First-principles data

crystal & symmetry & system & method & remark & result & experimental value \\
\hline
4H-carborundum & - & under uniaxial strain of -2% in the [11$\bar{2}$0] direction & GFN1-xTB (tight binding) & - & atomic volume 11.2 Å3/atom & unstrained SiC (R3m): volume 10.33 Å³/atom (diffraction) \\
In$_2$GaN$_3$ & Imm2, No. 44 & - & DFT-PBEsol & - & minimum optical phonon frequency ω$_{min}$ at the Γ point (imaginary modes negative) 104.5 cm-1 & - \\
V$_2$S$_3$Se & P$\bar{6}$m2, No. 187 & +3% biaxial strain parallel to (0001), zero out-of-plane strain & PBE+D3(BJ) & - & electronic density of states near the Fermi level (within about 0.4 eV) 0.462 states/eV per atom; spin polarization P close to the Fermi level -22.65 %; maximum spin magnetic moment on a single atom 0.848 Bohr magnetons; energy relative to the unstrained structure 18.75 meV/atom; mean in-plane stress σ$_∥$ (positive = tensile) 5.831 GPa & - \\
CdHgSeTe & P3m1, No. 156 & - & MACE-MPA-0 (machine-learned potential) & - & atomic volume 33.8 Å3/atom & - \\
TiMoSi$_4$ & F222, No. 22 & under uniaxial strain of +2% in the [100] direction & DFT (LDA) & - & electronic density of states near the Fermi level (within about 0.2 eV) 0.397 states/eV per atom & - \\
CdMgSn$_2$O$_6$ & R3, No. 146 & +2.4% biaxial strain parallel to (11$\bar{2}$0) & DFT-PBE & - & effective mass of electrons 0.21 mₑ & - \\
lead hafnium oxide & I4/m, No. 87 & - & DFT-PBE & - & crystallographic density D$_x$ 8.180 g/cm3; average nearest-neighbor distance 2.030 Å; lattice constant a 13.33 Å; c lattice constant 3.966 Å; ⟨d⟩ from the Hf site to its 4 NNs 2.009 Å & - \\
Pb$_2$SnSe$_3$ & Pmmm, No. 47 & at 4.5 GPa & MACE-MPA-0 (machine-learned potential) & - & atomic volume 24.1 Å3/atom & - \\
spinel cadmium dichromium tetraoxide & - & - & rSCAN & - & total magnetic moment per atom 0.86 Bohr magnetons per atom & - \\
TaNbN$_2$ & C2/m, No. 12 & +3% biaxial strain parallel to (001), zero out-of-plane strain & revPBE & - & electronic density of states near the Fermi level (within about 0.2 eV) 0.195 states/eV per atom & - \\
NaSr$_2$Ta$_3$O$_{10}$ & P4/mmm, No. 123 & - & DFT-PBE & - & formation energy per atom -2.85 eV atom⁻¹ & - \\
iron thiophosphate & C2/m, No. 12 & -1.2% biaxial strain parallel to (001) & rev-vdW-DF2 & not the ground state & total magnetic moment per atom 0.00 Bohr magnetons per atom & - \\
elemental selenium & Pm$\bar{3}$m, No. 221 & +3.6% biaxial strain parallel to (001), zero out-of-plane strain & DFT-PBE & - & electronic density of states near the Fermi level (within about 0.2 eV) 0.558 states/eV per atom; mean in-plane stress σ$_∥$ (positive = tensile) 4.851 GPa & - \\
8H-ZnS & P63mc & +1.5% uniaxial strain along [0001] & DFT-r2SCAN & - & atomic volume 19.7 Å3/atom & unstrained ZnS (8-layer polytype, P63mc): volume 19.71 Å³/atom (diffraction) \\
GeSi$_2$C$_2$Sn & Imm2, No. 44 & at 3 GPa & LAK & - & electronic density of states near the Fermi level (within about 0.2 eV) 0.248 states/eV per atom & - \\
HfTi$_3$N$_4$ & Cmmm, No. 65 & -1% biaxial strain parallel to (001) & AM05 & - & calculated energy gap 0.00 eV & - \\